DFT results

## Ga3AlN4 (P-43m), neutral Ga vacancy, 32-atom cell, from the pure elements
LDA results
remark: doubtful: it includes the strain energy of another functional's geometry
E_f: 8.06 eV

## Al4P3As (Amm2)
PBE+D3 results
remark: doubtful: it includes the strain energy of another functional's geometry
heat of formation: -0.59 eV per atom

## YNbPd (I4mm), (110) surface, 4.6 Å film
PBE results
computed VBM–CBM gap: 0.00 eV

## ordered In0.75Ga0.25S (Cm, No. 8), ultrathin sheet, 1 monolayer
LDA results
remark: doubtful
conduction band minimum below the vacuum level: 4.45 eV

## SO6I2 (C2/c, No. 15), ultrathin sheet, 2 layers thick
r2SCAN+D4 results
valence band maximum below the vacuum level: 7.62 eV

## tin(II) oxide, indium substituting for tin in a sheet, 25% In substitution
PBE results
work function: 4.55 eV

## α-quartz silicon(IV) oxide (P3221, No. 154)
PBE+D3(BJ) results
remark: doubtful: it includes the strain energy of another functional's geometry
heat of formation: -2.83 eV per atom
experiment: formation enthalpy -910.9 kJ/mol (low quartz (α-quartz), 298 K)

## molybdenum (Im-3m, No. 229), (110) surface plane, 19.8 Å thick film
PBE results
computed VBM–CBM gap: 0.00 eV
experiment: bulk Mo (Im-3m): band gap 0 eV (a metal, no gap)

## InGaSe2 (P63mc), sheet, 1 layer
PBE+D3(BJ) results
heat of formation: -0.43 eV per atom

## NbMoCN (P3m1, No. 156)
PW91 results
DOS near EF (about ±0.4 eV): 0.375 states/eV per atom

## rutile iridium(IV) oxide
PBE results
DOS near EF (about ±0.4 eV): 0.497 states/eV per atom

## TaWSe4 (P-6m2, No. 187)
PBE+D3(BJ) results
DOS near EF (about ±0.4 eV): 0.369 states/eV per atom

## ordered ZnS0.5Te0.5 (R3m, No. 160), (11-20) surface plane, 8.1 Å thick film
HSE06@PBE results
conduction band minimum below the vacuum level: 3.25 eV

## ordered ZnSe0.5Te0.5 (P-4m2, No. 115)
LDA results
computed VBM–CBM gap: 0.91 eV
experiment: ZnSe0.5Te0.5 (alloy, F-43m): band gap 2.12 eV

## ScBN2 (C2/m, No. 12), (100) surface plane, 10.1 Å thick film
PBE results
surface formation energy: 1.56 J m-2

## stannic selenide, ultrathin sheet
HSEsol results
conduction band minimum below the vacuum level: 5.12 eV

## Y5Pb3 (P63/mcm), neutral Pb vacancy, 32-atom cell, Pb-rich
PBEsol results
E_f: 3.30 eV

## NaCr2S4 (P2/m, No. 10), (110) surface plane, 14.9 Å thick film
PET-OMat-S (machine-learned potential) results
surface formation energy: 0.36 J m-2

## InGaAl2N4 (Pm, No. 6), germanium substituting for gallium, 1 of 4 replaced
PBE results
lattice parameter a: 5.295 Å
unit-cell parameter b: 3.249 Å
lattice constant c: 5.697 Å
mean distance between the dopant and its 4 nearest neighbours: 1.933 Å
relative change in volume per atom: 0.827 %

## ScBi2SbTe6 (Cm), neutral Te vacancy (site 2 of 6), 30-atom cell, from the pure elements
SevenNet-0 (machine-learned potential) results
remark: doubtful: it includes the strain energy of another functional's geometry
E_f: 0.98 eV

## aluminium nitride, ultrathin sheet
PBE+D3 results
conduction band minimum below the vacuum level: 2.41 eV

## beta-tritin tetranitride (P63/m, No. 176), (0001) surface plane, 6.9 Å thick film
LDA results
remark: doubtful: the cells may differ in a second way, such as a distortion that only some of them made, so their differences needn't come from the stated change
valence band maximum below the vacuum level: 5.39 eV
experiment: Sn3N4 (Fd-3m): ionisation energy 5.9 eV (film)

## ordered Ta0.5Nb0.5Co2 (P-3m1, No. 164)
PBE results
lattice parameter a: 4.767 Å
lattice constant c: 7.729 Å

## ordered Ge1.5Si1.5N4 (R3, No. 146), neutral nitrogen monovacancy (next to 3 Si), calculated in a cell of 28 atoms
PBE+D3(BJ) results
net spin magnetisation per cell: 1 Bohr magnetons
maximum local spin moment: 0.256 Bohr magnetons

## Zr2TaNbN4 (Pmm2, No. 25), scandium substituting for zirconium (site 1 of 2), 12.5% Sc substitution
r2SCAN results
lattice parameter a: 3.061 Å
unit-cell parameter b: 5.513 Å
lattice constant c: 5.337 Å
mean distance between the dopant and its 6 nearest neighbours: 2.276 Å
relative change in volume per atom: -0.376 %

## PtPd3Ge4 (Cmc21, No. 36)
PBE results
DOS near EF (about ±0.4 eV): 0.291 states/eV per atom

## HfTiGe2Si2 (F222, No. 22), zirconium substituting for titanium, 1 of 6 replaced
PBEsol results
DOS near EF (about ±0.4 eV): 0.349 states/eV per atom

## In5Al2P7 (Cm, No. 8), gallium substituting for aluminum (site 1 of 2), 1 of 6 replaced
PBEsol results
lattice parameter a: 7.052 Å
unit-cell parameter b: 4.071 Å
lattice constant c: 23.42 Å
mean distance between the dopant and its 4 nearest neighbours: 2.425 Å
relative change in volume per atom: -0.011 %

## CdHgSeTe (R3m, No. 160), bromine substituting for selenium, 1 of 7 replaced
PBEsol results
lattice parameter a: 4.530 Å
lattice constant c: 21.77 Å
mean distance between the dopant and its 4 nearest neighbours: 3.025 Å
relative change in volume per atom: 2.301 %

## KIr4O8 (I4/m, No. 87)
PW91 results
remark: doubtful
DOS near EF (about ±0.4 eV): 0.537 states/eV per atom

## TiNb3Al2C2 (P3m1, No. 156), neutral niobium interstitial, 32-atom supercell, referenced to the pure elements
PBE results
E_f: 3.51 eV

## Lu2Zn17 (R-3m, No. 166)
PET-OMat-S (machine-learned potential) results
atomic volume: 15.9 Å³/atom
experiment: volume 15.85 Å³/atom (diffraction)